Simulation summary

La5YSc4Al5SiO23N (C2), site: La1
functional: an estimate of Ce³⁺'s light (PBEsol ΔSCF and a learned potential's force constants)
estimated Ce³⁺ Stokes shift: 0.32 eV
predicted full width at half maximum of each of the two Ce³⁺ emission sub-bands at room temperature: 247 meV

NaSr4Y(BO3)4 (P2/m)
functional: an estimate of Ce³⁺'s light (r2SCAN+U ΔSCF and a learned potential's force constants)
estimated Ce³⁺ Stokes shift: 0.51 eV
predicted full width at half maximum of each of the two Ce³⁺ emission sub-bands at room temperature: 311 meV

CaLuAlO4 (Pnma), site: Lu
functional: an estimate of Ce³⁺'s light (r2SCAN+U ΔSCF and a learned potential's force constants)
estimated Ce³⁺ Stokes shift: 0.47 eV
predicted full width at half maximum of each of the two Ce³⁺ emission sub-bands at room temperature: 296 meV

Cs2RbLuH6 (Fm-3m)
functional: an estimate of Ce³⁺'s light (PBEsol ΔSCF and a learned potential's force constants)
estimated Ce³⁺ Stokes shift: 0.24 eV
predicted full width at half maximum of each of the two Ce³⁺ emission sub-bands at room temperature: 318 meV

SrYAl3O7 (Cmm2)
functional: an estimate of Ce³⁺'s light (r2SCAN+U ΔSCF and a learned potential's force constants)
estimated Ce³⁺ Stokes shift: 0.27 eV
predicted full width at half maximum of each of the two Ce³⁺ emission sub-bands at room temperature: 218 meV

BaInI3 (Pnma)
functional: an estimate of Ce³⁺'s light (PBEsol ΔSCF and a learned potential's force constants)
estimated Ce³⁺ Stokes shift: 0.28 eV
predicted full width at half maximum of each of the two Ce³⁺ emission sub-bands at room temperature: 200 meV

brownmillerite Ca2Al2O5
functional: an estimate of Ce³⁺'s light (r2SCAN+U ΔSCF and a learned potential's force constants)
estimated Ce³⁺ Stokes shift: 1.07 eV
predicted full width at half maximum of each of the two Ce³⁺ emission sub-bands at room temperature: 417 meV

LaMgSiPS6 (R3)
functional: an estimate of Ce³⁺'s light (r2SCAN+U ΔSCF and a learned potential's force constants)
estimated Ce³⁺ Stokes shift: 0.37 eV
predicted full width at half maximum of each of the two Ce³⁺ emission sub-bands at room temperature: 237 meV

K5La4HO8 (P-1), site: La1
functional: an estimate of Ce³⁺'s light (PBEsol ΔSCF and a learned potential's force constants)
estimated Ce³⁺ Stokes shift: 0.39 eV
predicted full width at half maximum of each of the two Ce³⁺ emission sub-bands at room temperature: 319 meV

Li3SrCaPN4 (P2_1), site: Sr
functional: an estimate of Ce³⁺'s light (r2SCAN+U ΔSCF and a learned potential's force constants)
estimated Ce³⁺ Stokes shift: 0.28 eV
predicted full width at half maximum of each of the two Ce³⁺ emission sub-bands at room temperature: 219 meV

y-Y2Si2O7
functional: an estimate of Ce³⁺'s light (PBEsol ΔSCF and a learned potential's force constants)
estimated Ce³⁺ Stokes shift: 0.38 eV
predicted full width at half maximum of each of the two Ce³⁺ emission sub-bands at room temperature: 249 meV

ordered Sr0.25Ca0.75Lu2O4 (P-4m2)
functional: an estimate of Ce³⁺'s light (r2SCAN+U ΔSCF and a learned potential's force constants)
estimated Ce³⁺ Stokes shift: 0.46 eV
predicted full width at half maximum of each of the two Ce³⁺ emission sub-bands at room temperature: 278 meV